LDA predicts that MnPt (platinum manganese) (Pmma) (remark: not the ground state; doubtful: it relaxed to a cell whose proportions differ from the given one's by over 8%) has a formation energy per atom of -0.09 eV/atom.
SevenNet-0 (machine-learned potential) predicts that RbVSe₂ (rubidium vanadium selenide) (I-4m2) has a formation energy per atom of -0.83 eV/atom.
HSE06 predicts that Al₃As₂InPSb (Pm) has a formation energy per atom of -0.45 eV/atom.
MACE-MPA-0 (machine-learned potential) gives As₂O₂Se₃Sr₂ (C2/m) a formation energy per atom of -1.48 eV/atom.
HSE06 gives Ge₂SnTe₃ (Cm) a formation energy per atom of -0.12 eV/atom.
RPA@r²SCAN gives CNNaO (R3m) a formation energy per atom of -1.03 eV/atom. Measurements on it find a formation enthalpy of -405 kJ/mol (298.15 K, critically evaluated thermochemical data).
LDA+SOC gives Al2Tl2TeSe3 (P3m1) (remark: doubtful: it includes the strain energy of another functional's geometry) a formation energy per atom of -0.53 eV/atom.
LDA predicts that Hg4Cu (I4/mmm) has a formation energy per atom of 0.08 eV/atom.
r²SCAN+SOC gives LaYSn₂ intermetallic (P4/mmm) a formation energy per atom of -0.76 eV/atom.
SOGGA predicts that PbO₂ (plumbic oxide) (I4/m) has a formation energy per atom of -0.85 eV/atom. When PbO2 (tetragonal, P42/mnm) is measured, the formation enthalpy is -277.4 kJ/mol, or -0.9584 eV/atom (298 K).
mBEEF predicts that Pt₂S₂Se₄Ti (P3m1) (remark: doubtful: it includes the strain energy of another functional's geometry) has a formation energy per atom of -0.67 eV/atom.
PBEsol gives post-perovskite calcium ruthenium trioxide a formation energy per atom of -1.93 eV/atom.
r2SCAN predicts that W2RhCu (I4/mmm) has a formation energy per atom of 0.19 eV/atom.
MS-B86bl gives Ag₂AsGaO₄ (P-3m1) a formation energy per atom of -0.73 eV/atom.
HSE06 gives HfNiPtPd (Pmmm) (remark: doubtful: it includes the strain energy of another functional's geometry) a formation energy per atom of -0.93 eV/atom.
r2SCAN gives RbSbF₆ (rubidium hexafluoroantimonate) (R-3) a formation energy per atom of -2.76 eV/atom.
LDA predicts that BaPtInSn2 (Imm2) (remark: doubtful: it includes the strain energy of another functional's geometry) has a formation energy per atom of -0.71 eV/atom.
r2SCAN gives CsF₆RbTe (P3) a formation energy per atom of -2.65 eV/atom.
PBEsol predicts that CsNa₂SbSe₄ (I-42m) has a formation energy per atom of -0.75 eV/atom.
LDA predicts that Rh2CuAl (P4/mmm) (remark: doubtful: it includes the strain energy of another functional's geometry) has a formation energy per atom of -0.50 eV/atom.
MACE-MPA-0 (machine-learned potential) predicts that LaMgNO (P4/mmm) has a formation energy per atom of -1.80 eV/atom.
HSE06 gives Ru3CuAl2 (P3m1) (remark: doubtful: it includes the strain energy of another functional's geometry) a formation energy per atom of 0.01 eV/atom.
rVV10 predicts that Mg₂PbI₆ (magnesium lead iodide) (C2/m) has a formation energy per atom of -1.25 eV/atom.
PBEsol+D3 predicts that CsRb₂Au₃Sb₂ (cesium rubidium gold antimonide) (R-3m) (remark: doubtful: it includes the strain energy of another functional's geometry) has a formation energy per atom of -0.36 eV/atom.